{"formula": "rhombohedral Ga7AlN2Sb6", "sg": "R3m, no. 160", "xc": "DFT-r2SCAN", "cell volume per atom [Å³ per atom]": 24}
{"formula": "hexagonal Ti6AlSiC4", "sg": "P-6m2, no. 187", "case": "(0001) plane strained biaxially by +3%", "xc": "MS2", "density of states N(E) averaged over approximately EF ± 0.4 eV [states/eV per atom]": 0.289}
{"formula": "rhombohedral AlAg", "sg": "R-3m, no. 166", "xc": "MACE-MPA-0 (machine-learned potential)", "cell volume per atom [Å³ per atom]": 17}
{"formula": "rhombohedral BaPbF4", "sg": "R-3m, no. 166", "case": "using the SrPbF4 cell parameters", "xc": "DFT-PBEsol", "theoretical min. direct gap [eV]": 4.848}
{"formula": "orthorhombic TiV", "sg": "Cmmm, no. 65", "case": "using the TiNb cell parameters", "xc": "DFT-PBEsol", "lowest zone-centre optic mode frequency (negative when imaginary) [cm⁻¹]": -69.98}
{"formula": "hexagonal CsMgCl3", "case": "+1.5% strain along [0001], no Poisson relaxation", "xc": "DFT-PBEsol", "directional harmonic mean hole mass ⟨1/mh*⟩⁻¹ [m_e]": 2.340}
{"formula": "omega-phase Zr", "xc": "PET-OMat-S (machine-learned potential)", "Hill-averaged shear modulus GH [GPa]": 43.01, "VRH Young's modulus [GPa]": 112.2, "second-order elastic constant C11 [GPa]": 162.6, "second-order elastic constant C12 [GPa]": 82.43, "second-order elastic constant C13 [GPa]": 43.67, "second-order elastic constant C33 [GPa]": 196.4, "experiment": "shear modulus = 45.1 GPa (ultrasonic interferometry at 6.9-10.9 GPa), Young's modulus = 118.3 GPa (ultrasonic velocities)"}
{"formula": "FeCoNi2", "sg": "Pmma", "case": "-0.8% biaxial strain in the (001) plane", "xc": "DFT-PBE", "density of states N(E) averaged over approximately EF ± 0.2 eV [states/eV per atom]": 0.688, "spin polarisation in the vicinity of the Fermi level [%]": -50.58, "maximum local spin moment [Bohr magnetons]": 2.711}
{"formula": "trigonal Ga3N2As", "sg": "P3m1, no. 156", "xc": "WC", "density of states N(E) averaged over approximately EF ± 0.2 eV [states/eV per atom]": 0.129}
{"formula": "B20 RuSi", "case": "[111] axis strained uniaxially by +3%", "xc": "vdW-DF-cx", "strain energy [meV/atom]": 12.10, "uniaxial normal stress (compression negative) [GPa]": 9.615}
{"formula": "orthorhombic Nb3Mo3Al2", "sg": "Pmm2, no. 25", "case": "[100] axis strained uniaxially by +1.6%", "xc": "WC", "density of states N(E) averaged over approximately EF ± 0.2 eV [states/eV per atom]": 0.940}
{"formula": "tetragonal CdZnC4N4S4", "sg": "I-4, no. 82", "xc": "PET-OMAD-S (machine-learned potential)", "cell volume per atom [Å³ per atom]": 20}
{"formula": "rhombohedral InGaZnO4", "sg": "R3m, no. 160", "case": "[0001] axis strained uniaxially by -1%", "xc": "DFT-PBEsol", "mean transverse strain ε_trans [%]": 0.329}
{"formula": "monoclinic In5AlP6", "sg": "Pm, no. 6", "case": "(001) plane strained biaxially by -0.5%", "xc": "DFT-PBE", "largest In–ligand distance in the first coordination shell [Å]": 2.609, "out-of-plane strain ε⊥ for the (001) orientation [%]": 0.276}
{"formula": "Sn2CdZnO4", "sg": "P4/mmm", "xc": "MACE-MPA-0 (machine-learned potential)", "Hill-averaged shear modulus GH [GPa]": 18.86, "VRH Young's modulus [GPa]": 53.30, "second-order elastic constant C11 [GPa]": 133.2, "second-order elastic constant C12 [GPa]": 83.97, "second-order elastic constant C13 [GPa]": 89.07, "second-order elastic constant C33 [GPa]": 133.5}
{"formula": "tetragonal HfNb2N3", "sg": "I4/mmm, no. 139", "xc": "DFT-PBEsol", "cell volume per atom [Å³ per atom]": 11}
{"formula": "trigonal In2AlGaAs4", "sg": "P3m1, no. 156", "xc": "PET-OMAD-S (machine-learned potential)", "ΔEf [eV atom⁻¹]": -0.3}
{"formula": "tetragonal ordered RuGe0.5Si0.5", "sg": "P4/mmm, no. 123", "xc": "PET-OMat-S (machine-learned potential)", "bulk modulus [GPa]": 226}
{"formula": "ScGaAs2O8", "sg": "P-4", "xc": "MACE-MPA-0 (machine-learned potential)", "Hill-averaged shear modulus GH [GPa]": 12.16, "VRH Young's modulus [GPa]": 30.41, "second-order elastic constant C11 [GPa]": 42.21, "second-order elastic constant C12 [GPa]": -3.02, "second-order elastic constant C13 [GPa]": 17.39, "second-order elastic constant C33 [GPa]": 42.77}
{"formula": "Y3InC", "sg": "Pm-3m", "case": "+2.4% biaxial strain in the (110) plane", "xc": "PET-OMat-S (machine-learned potential)", "lowest zone-centre optic mode frequency (negative when imaginary) [cm⁻¹]": 82.78}
{"formula": "monoclinic Ca2FeTaO6", "sg": "P2_1/m, no. 11", "xc": "PBE+U", "maximum local spin moment [Bohr magnetons]": 4.280}
{"formula": "trigonal Ca3P2", "sg": "P-3m1, no. 164", "case": "[11-20] axis strained uniaxially by -1%", "xc": "DFT (LDA)", "cell volume per atom [Å³ per atom]": 24}
{"formula": "FePt2Ge2", "sg": "Cmcm", "xc": "DFT-PBE", "cell volume per atom [Å³ per atom]": 16}
{"formula": "4H-GeC", "sg": "P63mc", "xc": "GW (G0W0 from PBE)", "theoretical electronic band gap [eV]": 2.9}